Calculated properties

tetragonal ScRhPtSn (space group I-4m2) by BEEF-vdW => volume 17.5 Å³ per atom
cubic Rb3TaS4 (space group I-43m), on the lattice of Rb3TaSe4 by HSE06 => theoretical band gap 3.59 eV
trigonal MgV2O6 (space group P-31m) by r2SCAN => theoretical band gap 1.89 eV
hexagonal UAs (space group P63/mmc), started as wurtzite by HSE06 => magnetic moment 1.50 μB per atom
NaAlSiTe4 (space group I-4) by SevenNet-l3i5 (machine-learned potential) => formation energy -0.42 eV per atom
trigonal W2S2SeTe (space group P3m1), -3% biaxial strain in the (0001) plane, other dimensions held by GLLB-SC => theoretical smallest direct gap 1.730 eV
tetragonal Mg2SnGeP4 (space group I-4) by TASK => hole mass (harmonic mean over directions) 0.402 m_e
triclinic C30H16N9 (space group P-1) by r2SCAN => theoretical band gap 0.15 eV
tetragonal Ca2ScAg4Ge3 (space group P-4m2) by SCAN+rVV10 => formation energy -0.41 eV per atom
Y2O2Te (space group I4/mmm), +2% biaxial strain in the (110) plane by EV93 (remark: doubtful) => electron effective mass 1.63 electron masses
orthorhombic Au6Sn2Bi3Sb (space group Amm2), -1.6% uniaxial strain along [001] by HSE06 => density of states within about 0.4 eV of the Fermi level 0.372 states/eV per atom, energy relative to the unstrained cell 2.062 meV/atom, uniaxial stress, positive in tension -1.651 GPa
orthorhombic BaAu2SiSe4 (space group I222) by MS0 => volume 28.2 Å³ per atom
Ti2ZrMoS8 (space group P2/m), -2.25% uniaxial strain along [100] by rVV10 => magnetic moment 0.05 μB per atom
monoclinic LiSbO2 (space group P21/m) by MACE-MPA-0+D3(BJ) (machine-learned potential) (remark: doubtful: it relaxed to a cell whose proportions differ from the given one's by over 8%) => lowest optical phonon at the zone centre (negative if imaginary) 113.2 cm⁻¹
monoclinic La4Zr3ScBi2Sb2 (space group C2) by HSE06 (remark: doubtful: it includes the strain energy of another functional's geometry) => formation energy -0.85 eV per atom
trigonal Sn3Cd3SSe5 (space group P3m1) by PBEsol => hole mass (harmonic mean over directions) 0.851 m_e
tetragonal Ti2SiSbTe2 (space group P-4m2) by HSE06+D3(BJ) => elastic constant C33 209.8 GPa, elastic constant C44 74.78 GPa, Poisson's ratio (Hill average) 0.255
tetragonal Pb2MoO5 (space group I4mm) by r2SCAN => volume 18.6 Å³ per atom; vs measured: Pb2MoO5 (C2/m): volume 16.98 Å³/atom (diffraction)
Ni4PtAl5 (space group P4/mmm) by PET-OMat-S (machine-learned potential) => volume 12.6 Å³ per atom
tetragonal Pt5AuP (space group P4/mmm) by AM05 => volume 15.2 Å³ per atom
Cu2HgSiS4 (space group Pmn21) by HSE06 => theoretical smallest direct gap 1.671 eV
Ti2NbVSi4 (space group Pmmm) by PBEsol+SOC => density of states within about 0.2 eV of the Fermi level 0.564 states/eV per atom
rhombohedral La2Fe17 (space group R-3m) by MACE-MPA-0 (machine-learned potential) => formation energy 0.07 eV per atom
SnSe, free-standing 2D crystal by r2SCAN (remark: doubtful: it relaxed to a cell whose proportions differ from the given one's by over 8%) => electron affinity 3.26 eV
rhombohedral PtIn2SnO6 (space group R3) by MS1 => density of states within about 0.2 eV of the Fermi level 0.354 states/eV per atom
orthorhombic Sn2BiPSe5 (space group Cmc21) by PET-OMAD-S (machine-learned potential) => lowest optical phonon at the zone centre (negative if imaginary) -101.3 cm⁻¹
tetragonal Sr4MgO5 (space group I4/mmm) by r2SCAN => electron effective mass 0.59 electron masses
orthorhombic B7N3P3As (space group Imm2), +1.6% uniaxial strain along [001] by PBEsol => energy relative to the unstrained cell 2.784 meV/atom, uniaxial stress, positive in tension 6.280 GPa
orthorhombic Sr4AuZn3 (space group Pmm2) by r2SCAN => formation energy -0.36 eV per atom
4H-SiC (space group P63mc), +1.5% shear strain between [1-100] and [11-20] by HSE06 => theoretical band gap 3.05 eV; vs measured: unstrained SiC (4H, P63mc): band gap 3.2 eV (indirect)
hexagonal WCo3 (space group P-6m2) by LDA => magnetic moment 0.79 μB per atom
trigonal Ag2CoAl3 (space group P3m1) by EAM (force field) (remark: doubtful: it relaxed to a cell whose proportions differ from the given one's by over 8%) => lowest optical phonon at the zone centre (negative if imaginary) 36.86 cm⁻¹